Computed values

LaBi2O4Cl in P4/mmm
functional: GW (G0W0@PBE)
calculated smallest direct gap: 2.240 eV
experimental value: LaBi2O4Cl (P21/c): band gap = 2.79 eV (powder, optical absorption edge)

rhombohedral Ga₂SeS in R3m
functional: PBE+D3(BJ)
calculated smallest direct gap: 1.112 eV

monoclinic WMoO₆ in Pm, (001)-plane biaxial strain: +3.6%
functional: optB88-vdW
calculated smallest direct gap: 2.583 eV

tetragonal KNbO₃ (potassium niobate) in P4mm, +2.4% strain applied along the [100] axis
functional: GW (G0W0@LDA)
calculated smallest direct gap: 3.580 eV

monoclinic Pb₂LaNbO₆ in C2/m
functional: HSE06@PBE
calculated smallest direct gap: 3.196 eV

monoclinic SnGe₃Si₂N₈ in Pm
functional: DFT-PBEsol
calculated smallest direct gap: 2.050 eV

trigonal HfO₂ (hafnium oxide) in P3₁21
functional: HSE06@PBE
calculated smallest direct gap: 6.125 eV
experimental value: HfO2 (phase not stated): smallest direct gap = 5.9 eV

Cd2SeTe in R3m, +2% biaxial strain in the (0001) plane, other dimensions held
functional: LAK
calculated smallest direct gap: 0.752 eV

trigonal Sn₂HfS₆ in P3̄m1, ε_biax = -3% in the (0001) plane, all other strains zero
functional: HSE06@PBE
calculated smallest direct gap: 2.389 eV

tetragonal Pb₂HfTiO₆ in I4/m
functional: r²SCAN0
calculated smallest direct gap: 4.810 eV

cubic Cs₃TlCl₆ in Fm3̄m
functional: DFT-PBE
calculated smallest direct gap: 2.526 eV

KI in Fm-3m, -1% uniaxial strain along [110]
functional: AM05
calculated smallest direct gap: 4.046 eV
experimental value: unstrained KI (Fm-3m): band gap = 6.34 eV

orthorhombic Al₃GaSb₂As₂ in Cmm2, (001)-plane biaxial strain: +3.6%
functional: HSE06@PBE
calculated smallest direct gap: 0.835 eV

rhombohedral SnGeSeTe in R3m, strained +2.25% in shear between [0001] and [11̄00]
functional: DFT-r2SCAN
calculated smallest direct gap: 0.466 eV

monoclinic InGa₂Al₃N₆ in Cm, +1% strain applied along the [001] axis
functional: DFT-r2SCAN
calculated smallest direct gap: 2.396 eV

monoclinic ZrBr₄ (zirconium tetrabromide) in P2/c, (001)-plane biaxial strain: +1.5%
functional: GLLB-SC
calculated smallest direct gap: 4.780 eV

γ-yttrium disilicate in P2₁/c
functional: DFT-PBE
calculated smallest direct gap: 5.043 eV

hexagonal Ga₂ScN₃ in P6₃mc
functional: DFT-HSE06
calculated smallest direct gap: 3.237 eV

alpha-GeTe in R3m, -0.75% biaxial strain in the (0001) plane
functional: HSE06@PBE
calculated smallest direct gap: 0.749 eV

tetragonal Pb₂ZnF₆ in I4/mmm
functional: r²SCAN+rVV10
calculated smallest direct gap: 4.662 eV

tetragonal MgHgI₄ in P4̄m2, ε_biax = +1.5% in the (001) plane, all other strains zero
functional: HSE06@PBE
calculated smallest direct gap: 2.668 eV

monoclinic CaYbMg₄Bi₄ in C2/m, constrained to the SrYbMg₄Bi₄ lattice
functional: DFT-PBEsol
remark: 4f levels left out
calculated smallest direct gap: 0.398 eV

cubic La₂Zr₂O₇ (lanthanum zirconate) in Fd3̄m, -2.4% [001] uniaxial strain, lateral dimensions fixed
functional: HSE06@PBE
calculated smallest direct gap: 5.569 eV

tetragonal ZrTi₃O₈ in P4̄m2, -3% strain applied along the [001] axis
functional: DFT-PBEsol
calculated smallest direct gap: 2.114 eV